OFR2 predicts that hexagonal Nb₄GeC₂Sb in P6̄m2 has a N(E) within ~0.2 eV of E_F of 0.519 states/eV per atom. GGA-PBEsol gives triclinic MgGa₂Se₃Te in P1 (-0.75% axial strain in the [010] direction) a total (electronic + ionic) dielectric constant of 10.5. GGA-PBEsol gives tetragonal Ca-Ti-Pt-In compound CaTiPt₂In in I4̄m2 an E_form of -0.70 eV/atom. PET-OMat-S (machine-learned potential) predicts that VPtAl in F-43m has a volume of 16.9 Å³/atom. r²SCAN predicts that rhombohedral ordered ZnS₀.₇₅Te₀.₂₅ in R3m (ε = -4.5% along [0001], all other strain components zero) has a calculated E_g of 0.97 eV. r²SCAN predicts that triclinic Cd₂SnPbGe₂P₂As₂ in P1 (-1.6% biaxial strain parallel to (100)) has a lowest zone-center optical phonon frequency (negative if imaginary) of 35.12 cm^-1. PET-MAD-S 1.6 (machine-learned potential) gives Hf2Ir in I4/mmm a K_0 of 141 GPa. GFN1-xTB (tight binding) gives monoclinic Si₃C in C2/m (under biaxial strain of +1.5% in the (001) plane, other dimensions fixed) a calculated E_g of 0.00 eV. MACE-MPA-0 (machine-learned potential) predicts that Hg3ZnSeTe3 in Pm has an E_form of -0.26 eV/atom. HSE06+D3(BJ) gives triclinic Au₄Se₄BrCl₃ in P1 a volume of 25.8 Å³/atom. HSE06 predicts that tetragonal Ga₄CO₄ in I4̄ (ε = +1.5% along [110], all other strain components zero) has a calculated lowest direct band-gap energy E_dir of 3.435 eV. r²SCAN predicts that monoclinic CdIn₂GeSbAs₃ in Cm (-0.75% axial strain in the [010] direction) has a lowest zone-center optical phonon frequency (negative if imaginary) of 45.31 cm^-1. PET-MAD-S 1.6 (machine-learned potential) gives orthorhombic titanium iridium silicide Ti₂IrSi₂ in Immm a volume of 14.8 Å³/atom. GGA-PBEsol gives NbRuN2 in Pmc21 a volume of 11.5 Å³/atom. CAM-B3LYP gives InGaBP3 in Cm a calculated E_g of 3.88 eV. GGA-PBEsol predicts that cubic Ga₂Ge₂O₇ in Fd3̄m has a Hill-averaged shear modulus G_H of 64.06 GPa, an aggregate Young's modulus Y (VRH) of 175.1 GPa, an elastic constant C11 of 461.2 GPa, an elastic constant C12 of 98.08 GPa, an elastic constant C44 of 26.16 GPa and a highest phonon frequency at q = 0 for the cell used in the calculation of 862.5 cm^-1. MACE-MPA-0 (machine-learned potential) predicts that hexagonal chromium diarsenide in P6₃/mmc (remark: doubtful: it relaxed to a cell whose proportions differ from the given one's by over 8%) has a lowest zone-center optical phonon frequency (negative if imaginary) of 31.67 cm^-1. r2SCAN+rVV10 gives rhombohedral boron nitride (P = 4.5 GPa) (remark: doubtful: two programs disagree under rev-vdW-DF2) a κ_l,avg (300 K) of 354.2 W/(m K), a phonon thermal conductivity perpendicular to the c-axis at 300 K of 516.3 W/(m K) and a direction-averaged lattice contribution to the thermal conductivity at 300 K with every element isotopically pure of 418.4 W/(m K). When BN (h-BN, P63/mmc) at ambient pressure is measured, the thermal conductivity is 602 W/(m K) (in the basal plane, 298 K, trilayer, uncertainty 247). When BN (zincblende, F-43m) at ambient pressure is measured, the thermal conductivity is 7.6 W/(cm K) (298 K). r²SCAN gives tetragonal Au₃PSe₄ in I4̄2m (remark: without LO-TO splitting) a highest-frequency Γ mode without LO–TO splitting of 327 cm^-1. SevenNet-l3i5 (machine-learned potential) predicts that hexagonal strontium nickel copper antimonide Sr₂NiCuSb₂ in P6̄m2 has an E_form of -0.69 eV/atom. GGA-PBEsol predicts that tetragonal ordered Hf₁.₅Ti₀.₅Pd in P4mm has an elastic constant C33 of 178.0 GPa, an elastic constant C44 of 82.22 GPa, a Poisson's ratio ν_H in the Hill approximation of 0.316, a polycrystalline longitudinal elastic wave velocity v_l of 4.364 km s⁻¹, a S-wave velocity of the polycrystalline material of 2.262 km s⁻¹ and a Debye temperature derived from elastic moduli of 287.6 K. GGA-PBEsol gives rhombohedral SnCd₄SeTe₄ in R3m (remark: without LO-TO splitting) a highest-frequency Γ mode without LO–TO splitting of 171 cm^-1. LDA gives m-hafnium dioxide (+2% biaxial strain parallel to (010)) a calculated lowest direct band-gap energy E_dir of 4.146 eV. Measurements on unstrained HfO2 (monoclinic, P21/c) find a smallest direct gap of 5.61 eV (powder, 300 K, diffuse reflectance). GGA-PBEsol predicts that tetragonal LuGe₂NbO₈ in I4̄ has a K_0 of 211 GPa.